When SiGe7 in No. 115 is calculated with HISS, the calculated Eg (direct) is 1.371 eV. When Pb2Si5C in Cmm2 is calculated with r2SCAN meta-GGA, the near-Fermi-level density of states (DOS, window half-width ≈ 0.2 eV) is 0.275 states/eV per atom. We ran r2SCAN meta-GGA on Ti3Mo2 in R-3m (+1% biaxial strain in the (0001) plane) and found that its near-Fermi-level density of states (DOS, window half-width ≈ 0.2 eV) is 1.184 states/eV per atom, its E_strain is 2.929 meV/atom and its mean in-plane normal stress in the tension-positive convention is 2.900 GPa. We ran HSE06 hybrid DFT on ZnBeGe2As4 in No. 82 (+2.25% shear strain between [100] and [001]) and found that its calculated band gap Eg is 1.19 eV. We ran HSE06 hybrid DFT on Ag2Cu3Zn in P4/mmm (remark: without LO-TO splitting) and found that its maximum zone-center phonon frequency (no LO-TO splitting) is 198 1/cm. We ran SOGGA on GaMn2Cr in No. 225 (remark: doubtful) and found that its bulk modulus is 228 GPa. We ran AM05 on RhW2C in No. 194 and found that its near-Fermi-level density of states (DOS, window half-width ≈ 0.2 eV) is 0.600 states/eV per atom. When In4Bi3Sb in P-43m is calculated with DFT (PBEsol), the atomic volume is 37.1 A^3/atom. When MnVK2F6 in No. 225 is calculated with r2SCAN meta-GGA, the average electron effective mass is 0.54 m_0. When NaAg2BiBr3Cl3 in P1 is calculated with DFT (PBEsol), the frequency of the lowest Γ-point optical mode (negative values denote imaginary frequencies) is 25.24 1/cm, the mean high-frequency relative permittivity is 4.500 and the long-wavelength index of refraction (isotropic average) is 2.121. When MoTa5 in No. 123 is calculated with HSE06 hybrid DFT, the near-Fermi-level density of states (DOS, window half-width ≈ 0.2 eV) is 0.988 states/eV per atom. When IrCa2H5 in No. 107 is calculated with DFT (PBEsol), the formation enthalpy is -0.67 eV per atom. When In2Sc3YN6 in No. 156 (+4.5% biaxial strain in the (10-10) plane, other dimensions held) is calculated with DFT (PBEsol), the frequency of the lowest Γ-point optical mode (negative values denote imaginary frequencies) is 50.67 1/cm. When LiNa3Rb2H6 in No. 5 is calculated with r2SCAN meta-GGA, the static relative permittivity is 12.6. We ran DFT (PBEsol) on PdV2AsS4 in No. 164 and found that its near-Fermi-level density of states (DOS, window half-width ≈ 0.2 eV) is 0.465 states/eV per atom, its polycrystalline shear modulus in the Voigt-Reuss-Hill approximation is 44.29 GPa, its Hill-averaged Young's modulus is 117.2 GPa, its elastic modulus C11 is 169.5 GPa, its elastic modulus C12 is 58.73 GPa and its elastic modulus C13 is 58.20 GPa. We ran DFT (PBEsol) on Al2PtTi in No. 225 and found that its atomic volume is 14.8 A^3/atom. We ran DFT-LDA on Ga2AgCuO4 in No. 10 and found that its ΔE_mix vs. R-3m CuGaO2 and R-3m AgGaO2 is 15.02 meV/atom. We ran rMS-RPBEl on Pt2Au in Immm (remark: doubtful: it includes the strain energy of another functional's geometry) and found that its formation enthalpy is 0.10 eV per atom. We ran r2SCAN meta-GGA on MoGe in No. 221 (on the lattice of MoSi) (remark: doubtful) and found that its mean carrier speed at the Fermi energy is 4.446 10⁵ m/s. We ran HSE06 hybrid DFT on Ti3NbSb2P2 in No. 156 and found that its calculated band gap Eg is 0.00 eV. When SnAuAg in No. 216 is calculated with DFT (PBEsol), the electron-phonon resistivity at 300 K is 19.3 uOhm cm. When LaSi2TaO8 in No. 119 is calculated with PET-OMAD-S (machine-learned potential), the polycrystalline shear modulus in the Voigt-Reuss-Hill approximation is 70.16 GPa, the Hill-averaged Young's modulus is 187.6 GPa, the elastic modulus C11 is 347.6 GPa, the elastic modulus C12 is 61.94 GPa, the elastic modulus C13 is 129.4 GPa and the elastic modulus C33 is 418.6 GPa. We ran HSE06 hybrid DFT on Zn7S4Te3 in No. 160 (remark: doubtful: it includes the strain energy of another functional's geometry) and found that its formation enthalpy is -0.75 eV per atom. When HfNi2Ge2 in No. 139 is calculated with PBEsol+DMFT, the largest persistent d-electron local moment in the paramagnet is 0.056 μ_B, the largest instantaneous d-electron local moment is 0.967 μ_B and the m*/m_band is 1.174. We ran LDA+SOC on Be2RbBO3F2 in No. 155 and found that its calculated band gap Eg is 6.17 eV. In the lab, it shows an optical gap of 8.18 eV (UV absorption edge). When Pb3GeSn2 in No. 156 is calculated with r2SCAN meta-GGA, the mass density is 7.074 g cm⁻³, the average nearest-neighbour interatomic distance is 2.806 Å, the unit-cell parameter a is 4.677 Å, the c-axis lattice parameter is 11.55 Å and the mean distance d_avg of the 4 nearest atoms from the Pb site is 2.903 Å. We ran r2SCAN meta-GGA on ZnMg3O4 in No. 25 (+1.5% biaxial strain in the (001) plane) and found that its maximum distance from Mg to its first-shell neighbors is 2.142 Å and its strain along the (001) plane normal is -1.799 %. We ran GW (G0W0 from r2SCAN) on AlTlPAs in No. 8 (on the lattice of InAlPAs) and found that its calculated band gap Eg is 1.06 eV. When AlHf2Ti in P4/mmm is calculated with MACE-MPA-0 (machine-learned potential), the formation enthalpy is -0.16 eV per atom. When Ga2Tl2Se3Te in No. 160 is calculated with BEEF-vdW, the frequency of the lowest Γ-point optical mode (negative values denote imaginary frequencies) is 12.31 1/cm. We ran r2SCAN+SOC on ZrPtIn5 in P4/mmm and found that its formation enthalpy is -0.36 eV per atom. When Sn8PtZn3 in No. 221 is calculated with r2SCAN meta-GGA (remark: doubtful), the near-Fermi-level density of states (DOS, window half-width ≈ 0.4 eV) is 0.478 states/eV per atom.